First-principles data

Measurements on PbGe4O9 (C2) find a volume of 12.59 Å³/atom (diffraction). SG4 predicts that γ-PbGe4O9 has a mean atomic volume of 12.7 Å^3/atom.
As measured, unstrained MnSi (P213) has a volume of 11.82 Å³/atom (diffraction). CHGNet 0.3.0 (machine-learned potential) predicts that B20 MnSi (#198) ((110) plane strained biaxially by +0.5%) has a mean atomic volume of 11.4 Å^3/atom.
rigid-ion Morse (force field) predicts that ilmenite-type ZnTiO3 (R-3) (-1% uniaxial strain along [0001]) has a mean atomic volume of 10.3 Å^3/atom.
TPSS predicts that AlB4N5 (#82) (uniaxial strain ε = -3% along [001]) has a mean atomic volume of 6.7 Å^3/atom.